## ordered YMg0.75Zn0.25 in P4/mmm
r²SCAN+rVV10 results
total magnetic moment per atom: 0.1 μ_B/atom

## Ir2Ni8Ge(112) surface in C2/m
r2SCAN results
surface energy per unit area: 2.0 J/m²

## ZrGeSi in Cmcm
r2SCAN results
elastic shear modulus: 90 GPa
Young's modulus E: 218 GPa

## Ti3Zr5Pb8O24 in I4mm, non-spin-polarized
r²SCANh results
density ρ: 7.94 g/cm³

## Rh2Ru in I4/mmm
r2SCAN results
equilibrium crystal shape (ECS) elongation: 1
ECS flatness: 1.1
average surface energy of the equilibrium crystal shape: 2.60 J/m²
formation energy at a particle size of 5 nm: 0.285 eV per atom
degree of sphericity of the equilibrium crystal habit: 0.94

## MgC2 in P42/mnm
r2SCAN results
total magnetic moment per atom: 0.0 μ_B/atom

## BiLaSe3 in Pnma
r²SCAN+rVV10 results
formation enthalpy: -1.4 eV per atom

## NiSnO3 (nickel(II) stannate) in R-3
r²SCAN+U results
equilibrium crystal shape (ECS) elongation: 1
ECS flatness: 1.59
percentage of total facet area from the dominant form in the equilibrium morphology: 34 %
average surface energy of the equilibrium crystal shape: 1.34 J/m²
formation energy at a particle size of 5 nm: -1.499 eV per atom
degree of sphericity of the equilibrium crystal habit: 0.92

## ZnPtTi6 in Pm-3
r2SCAN results
total magnetic moment per atom: 0.0 μ_B/atom

## GaGd3O6 in Cmc21
r²SCAN+rVV10 results
elastic shear modulus: 63 GPa
Young's modulus E: 166 GPa

## Ba24Hf5RuO36 in P-3
r2SCAN results
density ρ: 6.75 g/cm³
E_compound − E_competing phases: 48 meV atom⁻¹
crystal binding energy relative to isolated atoms: 5.88 eV per atom

## Pd4Se in P-421c
r2SCAN results
atomic volume: 16 Å^3/atom

## AuCu7P16 in P1
r2SCAN results
atomic volume: 16 Å^3/atom

## ScHo3O6 in Ia-3, non-spin-polarized
r2SCAN results
density ρ: 7.59 g/cm³

## Sb3TeS2 in P-3m1
r²SCAN+D4 results
atomic volume: 28 Å^3/atom

## Cu8SrBa15O24 in C2
r²SCAN+U results
atomic volume: 17 Å^3/atom

## Sn2Pt3Mg2 in R3m
r2SCAN results
formation enthalpy: -0.7 eV per atom

## SnHgCu2Te4(001) surface in I-42m
r²SCAN+rVV10 results
surface energy per unit area: 0.4 J/m²

## Ga2Cu3Pd4 in I4/mmm, neutral Ga-site vacancy (V_Ga), gallium chemical potential at its upper limit
r2SCAN results
E_f: 1.4 eV

## Sn6Ag3Li17 in P31m
r²SCAN+rVV10 results
formation enthalpy: -0.4 eV per atom

## zinc-blende CdS in F-43m
r2SCAN results
formation enthalpy: -0.8 eV per atom
observed: formation enthalpy -148 kJ/mol (give or take 0.022, at 298 K, by oxide melt solution calorimetry)

## PbCa2Ge2(301) surface in P4/mbm
r2SCAN results
electron work function: 3.5 eV

## Pb2Bi2Po2S3 in P-3m1
r²SCAN+rVV10 results
atomic volume: 30 Å^3/atom

## In7BiLa24O48 in Cm
HSEsol results
formation enthalpy: -3.1 eV per atom

## Sc15YGe32 in Cm
r2SCAN results
density ρ: 5.74 g/cm³
E_compound − E_competing phases: 26 meV atom⁻¹
crystal binding energy relative to isolated atoms: 4.51 eV per atom
DOS at EF: 0.40 per eV per atom

## Nb3CuO8 in P21/c
r²SCANh results
total magnetic moment per atom: 0.0 μ_B/atom

## CaAl2Si2-type BaMg2As2 in P-3m1
r2SCAN results
atomic volume: 27 Å^3/atom

## MoNb4Ba7O20 in P3m1
HSE06 results
atomic volume: 15 Å^3/atom

## Al4Mn(121) surface in I4/m
RPBE results
Ead of H using RPBE: 0.04 eV
energy of adsorption of OH (GGA-RPBE): -0.64 eV
energy of adsorption of H minus that of OH using the Hammer–Hansen–Nørskov revised PBE (RPBE) functional: 0.69 eV

## Zn16PbSi7O40(11-1) surface in Cm
r2SCAN results
remark: may be polar
surface energy per unit area: 0.8 J/m²

## MnZr8Hf2Sb5 in I422
r2SCAN results
atomic volume: 22 Å^3/atom

## FeMnGe in P-3m1
r2SCAN results
bulk modulus K: 96 GPa